Simulation summary

* β-Sn3N4: PBEsol (remark: doubtful: the gap is so narrow that the bands may be crossed or inverted) calculated energy gap 0.1 eV; vs measured: Sn3N4 (Fd-3m): band gap 1.6 eV (powder, soft X-ray absorption and emission spectroscopy)
* Hf2ZrGeO8 in Pmm2, #25: GW (G0W0 from PBE) calculated energy gap 2.1 eV
* TiSi in Cmmm, #65, (010) biaxial strain, ε = +4.5%: RPBE calculated energy gap 0.0 eV; vs measured: unstrained TiSi (Pnma): band gap 0 eV (metallic, no gap)
* Rb2NiTe2 in Immm, #71, under +3% shear between [100] and [010]: HSEsol calculated energy gap 1.3 eV
* BaMgTi2O6 in Pmm2, #25: HSE06 calculated energy gap 4.3 eV
* Sc2InN3 in P-3m1, #164, (10-10) biaxial strain, ε = +2%: HSEsol calculated energy gap 1.7 eV
* Y3TlZnP4 in P-43m, #215, under 1 GPa pressure: r²SCAN calculated energy gap 1.1 eV
* ordered W0.5Mo0.5S2 in P-6m2, #187, (0001) biaxial strain, ε = -1.5%: optB88-vdW calculated energy gap 0.9 eV; vs measured: unstrained W0.5Mo0.5S2 (alloy, P63/mmc): band gap 1.4 eV (photoluminescence at ambient conditions)
* ordered MoSe0.5Te1.5 in P3m1, #156: HSE06@PBE calculated energy gap 1.0 eV
* cuprite (Cu2O), under uniaxial strain of -1.5% in the [111] direction: GW (G0W0 from PBE) calculated energy gap 1.2 eV; vs measured: unstrained Cu2O (Pn-3m): band gap 2.2 eV (0 K)
* Ba3O2Se in I4/mmm, #139: HSE06@PBE calculated energy gap 2.7 eV
* ε-FeSi in P213: HSE06 (remark: doubtful: the step to a band edge, which was taken from another method's bands, may not hold here) calculated energy gap 1.4 eV; vs measured: band gap 0.06 eV (cubic, approximate, below 100 K; gap closes at higher temperature)